First-principles data

Crystal; Space group; Case; Method; Remark; Result; experiment
SnCdMg2S4; Pmm2; -; SCAN; -; calculated bandgap energy 0.73 eV; -
W3TeO12; Amm2; -; PBEsol; -; formation energy from the elements -1.87 eV/atom; -
NiCl2; -; 2D sheet; PBE; -; largest on-site spin moment 1.460 μ_B; -
FeCo; Pm-3m; -; WC; -; "electronic DOS in a window of about ±0.2 eV centered on the Fermi energy 0.757 states/eV per atom; spin polarization around the Fermi energy -64.03 %; largest on-site spin moment 2.706 μ_B"; ordered moment 3 μB (B2, for Fe, ordered alloy, approximate value, polarised neutron diffraction)
4H-SiC; P63mc; started as P63mc; PBE+D3; -; "elastic modulus C33 542.3 GPa; elastic modulus C44 160.6 GPa; VRH Poisson's ratio 0.164; Vickers hardness HV from an empirical formula 28.56 GPa; vL (polycrystal) 12.12 km s⁻¹; S-wave velocity of the polycrystalline material 7.685 km s⁻¹"; "C33 547 GPa (4H, single crystal, Brillouin scattering), C44 163 GPa (4H, 300 K), Poisson's ratio 0.21 (4-layer polytype, 298 K, 4H or 6H polytype), Knoop hardness 23.9 GPa (4-layer polytype, ceramic, 300 g load, mixed 4H/6H, powder with 0.98 wt% O, 3.12 g/cm3), longitudinal speed of sound 13.5 km/s (4H); SiC (phase not stated): transverse speed of sound 7485 m/s, or 7.485 km/s (ceramic)"
spinel Fe2CoO4; -; -; PBE+U; -; largest on-site spin moment 4.280 μ_B; -
Ba2LaSbO6; C2/m; -; HSE06; -; calculated lowest direct band-gap energy E_dir 5.757 eV; -
Sn2Ge3C7; P3m1; -; SevenNet-0 (machine-learned potential); doubtful: it relaxed to a cell whose proportions differ from the given one's by over 8%; formation energy from the elements 0.99 eV/atom; -
MgY2NiCu; Cmmm; -; revPBE; -; volume per atom 21.5 Å^3/atom; -
Nb2Ta2C3Si; R3m; uniaxially strained by -1.5% along [0001]; LDA; -; "electronic DOS in a window of about ±0.2 eV centered on the Fermi energy 0.541 states/eV per atom; E_strained − E_unstrained 2.388 meV atom⁻¹; uniaxial stress σ (positive in tension) -4.120 GPa"; -
Nb2CrO7; Cm; -; PBE+U; -; "lattice parameter a 20.46 Å; b lattice parameter 3.888 Å; unit-cell parameter c 12.02 Å; interaxial angle β in the conventional cell 120.7 degrees"; -
wurtzite AlSb; P63mc; +2.4% biaxial strain in the (0001) plane, other dimensions held; GW (G₀W₀@PBE); -; calculated lowest direct band-gap energy E_dir 1.144 eV; unstrained AlSb (zincblende, F-43m): smallest direct gap 2.39 eV (at zone centre, extrapolated to 0 K)
Al2MgS2Se2; C2; -; PBEsol; -; average of the 4 shortest interatomic distances from the Al site 2.332 Å; -
SnCu; R-3m; -; revPBE; doubtful: it includes the strain energy of another functional's geometry; formation energy from the elements 0.16 eV/atom; -
FeAlLa2O6; P4/mmm; -; PET-OMat-S (machine-learned potential); -; lowest zone-center optical phonon frequency (negative if imaginary) 73.88 cm⁻¹; -
NbAlN2; R-3m; -; MACE-MPA-0 (machine-learned potential); without LO-TO splitting; top zone-centre optical mode 704 cm⁻¹; -
MoZn3; Pm-3m; -; rSCAN; -; calculated bandgap energy 0.00 eV; -
antiperovskite AlTi3N; -; uniaxially strained by +3% along [110], zero transverse strain; PBEsol; -; "⟨dNN⟩ 2.224 Å; minimum first-shell coordination distance d_min of Al 2.889 Å; longest Al–neighbour distance in the first coordination sphere 2.976 Å"; -
Al2NP; R-3m; uniaxially strained by +1.5% along [1-100], zero transverse strain; PBEsol; -; "electronic DOS in a window of about ±0.2 eV centered on the Fermi energy 0.203 states/eV per atom; avg. Fermi velocity vF 8.107 10⁵ m/s; E_strained − E_unstrained 1.233 meV atom⁻¹; uniaxial stress σ (positive in tension) 2.494 GPa"; -
ZrHfO4; -; 2D sheet, uniaxial ΔL/L0 = +1% along the in-plane direction orthogonal to a shortest lattice vector; PET-MAD-S 1.6 (machine-learned potential); without LO-TO splitting; top zone-centre optical mode 650 cm⁻¹; -
Sn3CdO4; -; 2D sheet, uniaxial ΔL/L0 = +1% along the in-plane direction orthogonal to a shortest lattice vector; LDA; -; "E_strained − E_unstrained 0.826 meV atom⁻¹; uniaxial stress (tension positive) 0.663 N/m"; -
WMo6CrN8; Pm; -2% biaxial strain in the (001) plane; LDA; -; volume per atom 9.2 Å^3/atom; -
3R-MoSSe; R3m; (0001) biaxial strain, ε = -1%; HSE06@PBE; -; calculated bandgap energy 1.15 eV; MoSSe (P3m1): optical gap 1.68 eV (film, 1 layer, photoluminescence)
ZnFeTe2; P-4m2; uniaxially strained by +3.6% along [110]; PBE; -; largest on-site spin moment 2.717 μ_B; -
RuTiSr2O6; P4/mmm; under 4.5 GPa; r²SCAN; -; "electronic DOS in a window of about ±0.2 eV centered on the Fermi energy 0.132 states/eV per atom; spin polarization around the Fermi energy -83.82 %; largest on-site spin moment 1.414 μ_B"; -
Sb2NAs; P-4m2; -; PBE; -; "ρ 5.528 g cm⁻³; ⟨dNN⟩ 2.431 Å; lattice parameter a 4.217 Å; unit-cell parameter c 5.615 Å; average of the 2 shortest interatomic distances from the Sb site 2.293 Å"; -
SnHfTe4; Imma; -; HSE06; -; calculated bandgap energy 0.00 eV; -
In3GaSe4; Cm; -; PBE+D3(BJ); -; calculated bandgap energy 0.31 eV; -
CaAl2HfO6; Imm2; -; revPBE; -; directionally averaged hole effective mass (harmonic mean) 1.201 mₑ; -
MoSeTe; -; 2D sheet, biaxial in-plane strain ε = +1.2%; LDA; -; calculated bandgap energy 1.06 eV; -
Zn2CuO3; Imm2; -; PBE; -; "electronic DOS in a window of about ±0.2 eV centered on the Fermi energy 0.584 states/eV per atom; spin polarization around the Fermi energy -72.02 %; largest on-site spin moment 0.549 μ_B"; -
Ge3Si; P-3m1; -1% biaxial strain in the (11-20) plane; Tersoff (force field); -; "E_strained − E_unstrained 2.538 meV atom⁻¹; mean in-plane normal stress in the tension-positive convention -1.883 GPa"; -